DFT results

We ran r2SCAN on cubic VCu63 (No. 225) and found that its volume is 12 Å³ per atom.
Experimentally, KBaVO4 (Pnma) has a volume of 16.99 Å³/atom (diffraction). We ran r2SCAN on orthorhombic KBaVO4 (No. 62) and found that its volume is 17 Å³ per atom.
As measured, Sr2Pb (Pnma) has a volume of 38.47 Å³/atom (diffraction). When Sr2Pb (Pnma) is calculated with r2SCAN+rVV10, the volume is 38 Å³ per atom.
When orthorhombic La4Ag3Ga (No. 25) is calculated with r2SCAN, the volume is 28 Å³ per atom.
We ran r2SCANh on tetragonal Sr15ZnGe16O48 (No. 107) (ISPIN = 1) and found that its volume is 11 Å³ per atom.
We ran r2SCAN on orthorhombic CaMgGeO4 (No. 62) and found that its volume is 13 Å³ per atom.
When PtS2 (P-3m1) is measured, the volume is 18.26 Å³/atom (diffraction). We ran vdW-DF-cx on trigonal PtS2 (No. 164) and found that its volume is 18 Å³ per atom.
When trigonal Sb4SiSe4 (No. 164) is calculated with r2SCAN+rVV10, the volume is 27 Å³ per atom.
We ran PBEsol on orthorhombic Y3TaN4 (No. 65) and found that its volume is 13 Å³ per atom.
When monoclinic Ba3HfSn12O16 (No. 6) is calculated with r2SCAN, the volume is 20 Å³ per atom.
When Cu2CdSnSe4 (I-42m) is measured, the volume is 24.26 Å³/atom (diffraction). When stannite-type Cu2CdSnSe4 is calculated with r2SCAN+rVV10, the volume is 24 Å³ per atom.
We ran r2SCAN on trigonal ZrAl4C4 (No. 164) and found that its volume is 12 Å³ per atom.
We ran HSE06 on triclinic MnIn7V8O32 (No. 2) and found that its volume is 13 Å³ per atom.
When orthorhombic LiSi2N3 (No. 36) is calculated with r2SCAN+rVV10, the volume is 10 Å³ per atom.
We ran PBEsol on tetragonal Hf3Ge (No. 86) and found that its volume is 20 Å³ per atom.
When orthorhombic CsHgSbSe3 (No. 36) is calculated with r2SCAN+rVV10, the volume is 32 Å³ per atom.